Crystal; Symmetry; System; Functional; Remark; Computed bandgap [eV]; expt.
Sr2SiO4; I4/mmm, #139; -; HSE06; -; 5.8; -
Fe2Mo3; P4/mmm, #123; -; LDA; -; 0.0; -
BiCuS2; R-3m, #166; -; PBEsol; doubtful: the gap is so narrow that the bands may be crossed or inverted; 0.1; BiCuS2 (Pnma): band gap 1.65 eV
Zr2La2O7; Fd-3m, #227; -; r2SCAN+SOC; -; 4.5; -
WZrSTe3; P3m1; -; rVV10; -; 0.0; -
PdTe2Br6; P-1, #2; -; HSE06+D3(BJ); -; 1.7; -
Hg3CoTi4; P4/mmm, #123; at the lattice parameters of Ti4CoZn3; HSE06; -; 0.0; -
Cd2InSbO6; R3; on the lattice of Mg2InSbO6; WC; -; 1.5; -
In3AlCd2S8; R-3m, #166; -; DD-RSH-CAM; -; 2.9; -
CdSnAs2; Pmm2; -; TPSSh; -; 0.2; CdSnAs2 (I-42d): band gap 0.26 eV
ZnAg2GeSe3Te; Cm, #8; -; HSEsol; -; 0.4; -
In6AgBa; P4/mmm, #123; -; PBEsol+D3; -; 0.0; -